We ran HSE06 on Mn(SCN)2 in C2/m and found that its calculated E_g (direct) is 3.91 eV.

We ran HSE06 on NaMo3Se3 in P63/m and found that its calculated E_g (direct) is 0.47 eV.

Experimentally, BaIn2O4 (P21/c) has a band gap of 2.8 eV (monoclinic, powder, diffuse reflectance). When BaIn2O4 in P21/c is calculated with r2SCANh, the calculated E_g (direct) is 2.66 eV, the calculated band gap including spin-orbit coupling is 2.66 eV, the calculated density is 6.97 g/cm^3 and the formation energy with respect to competing phases is 19 meV/atom.

We ran HSE06 on MgAl2SiN4 in Pmn21 and found that its calculated E_g (direct) is 5.82 eV.